Formula; Space group; observed; Functional; Result
BiClF2; R3m, rhombohedral; -; optB86b-vdW; formation energy -2.04 eV per atom
WTiB2O8; I-4, tetragonal; -; r2SCAN; net magnetic moment 0.00 μB per atom
TlI; Cmcm; -; r2SCAN+rVV10; "binding energy of the lowest exciton with the ions' screening 0.0195 eV; radius of the lowest exciton with the ions' screening 23.0 Å; phonon energy under which nine tenths of the ions' screening lies 12 meV; share by which the ions weaken the lowest exciton's binding 65 %; ratio of the direct exciton's binding energy to the energy of the highest polar phonons 1.66"
NiCoMn2O6; R3; -; PET-OMat; rise of pressure for each kelvin at fixed volume and 300 K by a learned potential 3.82 MPa/K
Al2ScLi; Fm-3m, cubic; -; r2SCAN; net magnetic moment 0.00 μB per atom
Rb6O2Te; P-31m, trigonal; -; the Bethe-Salpeter equation (on r2SCAN's bands); "binding energy of the lowest singlet exciton by the Bethe-Salpeter equation 0.477 eV; height of the first bright exciton above the lowest singlet 293 meV; total oscillator strength of the first bright exciton 0.13 per nm³"
Hf3Ge2; P4/mbm, tetragonal; -; r2SCAN; "density 12.09 g/cm³; energy above competing phases -26 meV/atom; cohesive energy 6.18 eV/atom; states at Fermi level 0.60 per eV per atom"
GaAgGeS4; I-4, tetragonal; -; DD-r2SCANH with spin-orbit coupling; excess of the least direct gap over the band gap by DD-r2SCANH 0.21 eV
SrTiB2O6; R-3, rhombohedral; -; HSE06; volume 11.3 Å³ per atom
chalcopyrite AlAgS2; I-42d, tetragonal; -; r2SCAN; "electronic permittivity 5.26; lowest optical vibration 37 cm⁻¹; highest vibration at Γ, with the longitudinal shift 492 cm⁻¹; frequency of Ag in step with its own copies 84 cm⁻¹"
elpasolite ScNaCs2Br6; Fm-3m, cubic; -; r2SCAN+rVV10; formation energy -2.04 eV per atom
Ag2CaAs2; I4/mmm, tetragonal; -; r2SCAN; formation energy -0.45 eV per atom
BiCdO2Br; Cmcm; -; HSE06; "electronic permittivity 4.75; lowest optical vibration at Γ -47 cm⁻¹; highest vibration at Γ, with the longitudinal shift 597 cm⁻¹"
ordered Mg0.5Cd0.5; Pm-3m, cubic; Mg0.5Cd0.5 (Pmma): volume 21.31 Å³/atom (diffraction); r2SCAN+rVV10; volume 20.6 Å³ per atom
Ni3CdBiS2; R-3m; -; phonons alone in PBEsol, at 300 K; mean free path of electrons at 300 K 7.8 nm
NiCs2P; P2_1/m, monoclinic; -; PBEsol; net magnetic moment 0.00 μB per atom
CrSBr; F-43m, cubic; CrSBr (Pmmn): optical gap 1.34 eV (295 K, exciton resonance from polarised reflectance); r2SCAN+rVV10; calculated band gap 1.31 eV
ZrAl3ZnN5; R3m, rhombohedral; -; r2SCAN+rVV10; net magnetic moment 0.00 μB per atom
Ga2ZnSiP4; I-42m, tetragonal; -; r2SCAN+rVV10; formation energy -0.45 eV per atom
FeOCl-type TiNBr; -; -; r2SCAN+rVV10; "lowest optical vibration at Γ 70 cm⁻¹; highest vibration at Γ, with the longitudinal shift 735 cm⁻¹; mean frequency of the polar vibrations 158 cm⁻¹"
1T-RhTe2; P-3m1, trigonal; RhTe2 (Pa-3): volume 22.27 Å³/atom (diffraction); r2SCAN+rVV10; volume 24.0 Å³ per atom
wurtzite AlSb; P63mc; "AlSb (F-43m): band gap 1.65 eV (300 K); AlSb (zincblende, F-43m): smallest direct gap 2.3 eV (0 K, at zone centre)"; HSE06; "calculated least direct gap 1.64 eV; calculated band gap with spin-orbit coupling 1.41 eV"
CH3NH3SnBr3; Pm, monoclinic; -; r2SCAN+rVV10; "density 3.25 g/cm³; energy above competing phases 41 meV/atom; cohesive energy 3.39 eV/atom"
SrIn3Ge; I4mm; -; r2SCAN; volume 27.7 Å³ per atom